Within DFT (r2SCAN), cubic NaCoC4O4 (space group P-43m) is found to have an electronic dielectric constant of 2.19, a frequency of the lowest Γ-point optical mode of 3 cm⁻¹ and a highest Γ-point phonon frequency including LO–TO splitting of 2045 cm⁻¹.
Within DFT (r2SCAN), hexagonal intermetallic CaIrSn (space group P-62m) is found to have a heat of formation of -0.60 eV/atom.
Within a fit to the RPA's screening (on r2SCAN's bands), orthorhombic CaInI3 (calcium indium iodide) (space group Cmcm) is found to have a screening parameter μ of 1.15 Å⁻¹.
Within DFT (r2SCAN), orthorhombic TlCaBr3 (thallium calcium bromide) (space group Cmcm) is found to have an electronic dielectric constant of 3.79.
triclinic MgMoO4·H2O (space group P-1) was studied in DFT (r2SCAN), where its cell volume per atom equals 11.8 Å³ per atom. Measurements on it find a volume of 11.79 Å³/atom (diffraction).
trigonal ThMg2C2 (thorium magnesium carbide) (space group P-3m1) was studied in r2SCAN+rVV10, where its D_calc equals 6.46 g/cm³, its E_compound − E_competing phases equals 134 meV per atom and its E_coh equals 5.19 eV/atom.
Within DFT (r2SCAN), hexagonal intermetallic YbPdCd (space group P-62m) is found to have a magnetic moment per atom of 0.00 μ_B/atom.
Within DFT (r2SCAN), tetragonal AgBaTeF (space group P4/nmm) is found to have a magnetic moment per atom of 0.00 μ_B/atom.